Calculated properties

With rev-vdW-DF2, we obtain for europium oxybromide (EuOBr) (P4/nmm, #129) (under uniaxial strain of +2.4% in the [001] direction) an average volume per atom of 20.6 Å3/atom. Measurements on unstrained EuOBr (P4/nmm) find a volume of 20.57 Å³/atom (diffraction).

With PBEsol, we obtain for BaCuSb (P6₃/mmc, #194) (+1% biaxial strain parallel to (101̄0)) an average volume per atom of 28.4 Å3/atom.

Calculations on Ca2SF2 (P-3m1) with HSE06 yield an average volume per atom of 17.4 Å3/atom.

With EAM (force field), we obtain for Fe₃Co₂Pt (P3̄m1, #164) an average volume per atom of 11.5 Å3/atom.

With PET-OMat-S (machine-learned potential), we obtain for TiTa₁₅ (Pm3̄m, #221) an average volume per atom of 18.2 Å3/atom.

With BEEF-vdW, we obtain for V₅Zn₂Al (I4/mmm, #139) an average volume per atom of 13.9 Å3/atom.

With PBEsol, we obtain for sulfur trioxide (SO₃) (R3̄c, #167) an average volume per atom of 7.8 Å3/atom. When SO3 (Pna21) is measured, the volume is 14.34 Å³/atom (diffraction).

Calculations on Cu₂HgPbSe₂Te₂ (C2, #5) (under uniaxial strain of -3% in the [001] direction) with PBEsol yield an average volume per atom of 27.4 Å3/atom.

With PBEsol, we obtain for Li₃LaAg₄ (R3̄m, #166) an average volume per atom of 18.9 Å3/atom.

Calculations on CaRu₂BGe₂ (P4/mmm, #123) with PBEsol yield an average volume per atom of 15.5 Å3/atom.

With r2SCAN, we obtain for BaSrMnZn₂As₂O₂ (I4mm, #107) (+0.5% biaxial strain parallel to (001)) an average volume per atom of 18.7 Å3/atom.

Calculations on Mn₂Fe₃Pt₃ (R3m, #160) (at p = 3 GPa) with PBEsol (remark: doubtful: the run may have ended in a false, metastable or unconverged electronic or spin state) yield an average volume per atom of 13.2 Å3/atom.